Simulation summary

AM05 gives Ta2MnIn (P4/mmm) a bulk modulus B of 175 GPa. Buckingham (force field) predicts that titanium dioxide-II has a bulk modulus B of 226 GPa. When it is measured, the bulk modulus is 206 GPa (quasi-hydrostatic compression in a laser-heated diamond anvil cell). PBEsol gives CrRu (Pm-3m) a bulk modulus B of 259 GPa. PBEsol gives Mg2BO3F (R-3c) a bulk modulus B of 77 GPa. GFN1-xTB (tight binding) predicts that GaBi4Se7 (P-3m1) has a bulk modulus B of 48 GPa. PET-OMat-S (machine-learned potential) predicts that ScCoF6 (R-3) has a bulk modulus B of 25 GPa. r2SCAN predicts that RuPt4NiSi4 (Amm2) (on the lattice of RuPt4NiGe4) has a bulk modulus B of 143 GPa. r2SCAN gives Ti5Ir3 (Im-3m) a bulk modulus B of 210 GPa.